Calculated properties

orthorhombic Ge3InRh2 (Fmm2, orthorhombic)
functional: LAK
mean density of states in a window of roughly ±0.2 eV centred on EF: 0.418 states/eV per atom

trigonal AlGa3P4 (P3m1, trigonal), at the lattice parameters of Ga3AlAs4
functional: HSE06@PBE
calculated direct band gap: 1.772 eV

tetragonal arsenic(V) fluoride (I4/m, tetragonal), under 0.5 GPa pressure
functional: PBE+D3(BJ)
calculated electronic band gap: 3.68 eV

trigonal Al2AsSb (P3m1, trigonal)
functional: PBE+D3
calculated electronic band gap: 0.31 eV

monoclinic silver plumbite (C2/c, monoclinic), -3% [100] uniaxial strain
functional: WC
effective mass of electrons: 0.44 m_0

alpha-Ti (P63/mmc)
functional: DFT (PBE)
remark: without LO-TO splitting
highest-frequency Γ mode without LO–TO splitting: 182 cm^-1

tetragonal AsIn2P (P-4m2, tetragonal)
functional: GFN1-xTB (tight binding)
configurational energy (R3m ordering taken as zero): -4.395 meV/atom

vacancy-ordered double perovskite rubidium hexachlorotellurate(IV)
functional: HSE06 hybrid DFT
calculated electronic band gap: 3.49 eV
expt.: optical gap = 2.38 eV (300 K, diffuse reflectance)

cadmium difluoride, 2D form
functional: DFT (PBEsol)
calculated electronic band gap: 3.82 eV

rhombohedral MoNaO2 (R-3m, rhombohedral), under biaxial strain of -1.2% in the (0001) plane
functional: WC
calculated electronic band gap: 0.00 eV

hexagonal molybdenum monophosphide (P-6m2, hexagonal)
functional: revPBE
wavenumber of the lowest-lying optical phonon at the Brillouin zone centre (negative if imaginary): 386.1 cm^-1

tetragonal PbSi3 (P-4m2, tetragonal), at the lattice parameters of SnSi3
functional: r2SCAN meta-GGA
mean density of states in a window of roughly ±0.2 eV centred on EF: 0.038 states/eV per atom

cubic CoF7Li4 (F-43m, cubic), under biaxial strain of -0.75% in the (001) plane
functional: DFT (PBE)
density ρ: 2.500 g/cc

tetragonal lead zirconate titanate 50/50 (P4/mmm, tetragonal), at the lattice parameters of Ba2ZrTiO6
functional: PBE+U
calculated direct band gap: 2.067 eV

PtPdNi2Ge4 (Pm), +2% biaxial strain in the (001) plane, other dimensions held
functional: r2SCAN meta-GGA
nearest-neighbor distance averaged over all atoms: 2.443 Å
shortest Pt nearest-neighbour distance: 2.429 Å
maximum distance from Pt to its first-shell neighbors: 2.962 Å

tetragonal MoO12W3 (P4mm, tetragonal), under 12 GPa pressure
functional: DFT (PBEsol)
remark: doubtful
effective mass of electrons: 0.22 m_0

tetragonal EuGe3Pt (I4mm, tetragonal)
functional: DFT (PBEsol)
remark: doubtful
mean density of states in a window of roughly ±0.2 eV centred on EF: 0.602 states/eV per atom
spin polarization around the Fermi energy: 44.19 %

rhombohedral HgSSeZn (R3m, rhombohedral)
functional: SevenNet-l3i5+D3(BJ) (machine-learned potential)
compression modulus: 56 GPa

rhombohedral AuBiSSe (R3m, rhombohedral), under 3 GPa pressure
functional: rSCAN
calculated electronic band gap: 1.20 eV

tetragonal FeNi9Pt2 (P4/mmm, tetragonal)
functional: r2SCAN meta-GGA
magnetic moment: 0.88 μB per atom

rhombohedral InMn2Ni4Sb (R-3m, rhombohedral)
functional: PET-OMat-S (machine-learned potential)
G_VRH: 29.25 GPa
E_Hill: 81.76 GPa
second-order elastic constant C11: 212.5 GPa
second-order elastic constant C12: 106.2 GPa
second-order elastic constant C13: 80.79 GPa
second-order elastic constant C33: 239.0 GPa

hexagonal hafnium(III) nitride (P63mc, hexagonal)
functional: DFT (PBEsol)
longitudinal acoustic velocity (polycrystalline average): 4.798 km s⁻¹
vt (polycrystal): 1.941 km s⁻¹
Debye temperature (elastic): 269.2 K
expt.: HfN (NaCl type, Fm-3m): Debye temperature = 291 K (298 K, diffraction, X-ray Debye-Waller factors)

hexagonal GaO3Y (P63cm, hexagonal), at the lattice parameters of ScGaO3
functional: DFT (PBEsol)
compression modulus: 266 GPa

monoclinic Mo4Se7Te (Cm, monoclinic)
functional: optB88-vdW
wavenumber of the lowest-lying optical phonon at the Brillouin zone centre (negative if imaginary): 94.69 cm^-1

hawleyite (cadmium monosulfide)
functional: DFT (PBEsol)
calculated direct band gap: 1.008 eV
expt.: band gap = 2.5 eV (cubic, 298 K)

trigonal HfN6Nb2Ta3 (P3m1, trigonal)
functional: MACE-MPA-0 (machine-learned potential)
remark: without LO-TO splitting
highest-frequency Γ mode without LO–TO splitting: 480 cm^-1

MnFe6Pt (Cmmm), at 1.5 GPa
functional: PET-OMat-S (machine-learned potential)
atomic volume: 12.0 A^3/atom

MnS (R-3m)
functional: r2SCAN meta-GGA
atomic volume: 17.3 A^3/atom
expt.: MnS (F-43m): volume = 21.95 Å³/atom (diffraction)

monoclinic C3Si5 (Cm, monoclinic), strained +0.75% in shear between [001] and [010]
functional: optB88-vdW
mean density of states in a window of roughly ±0.2 eV centred on EF: 0.100 states/eV per atom
total energy per atom referenced to zero strain: 0.285 meV/atom
τ_shear: 0.965 GPa

Ba2ZrHfO6 (P4/mmm)
functional: DFT (PBEsol)
atomic volume: 14.5 A^3/atom

monoclinic Si4TaV (P2, monoclinic)
functional: DFT (PBE)
maximum local spin moment: 0.000 Bohr magnetons

monoclinic CGe3O8 (C2, monoclinic)
functional: DFT (PBEsol)
E_f: -1.48 eV/atom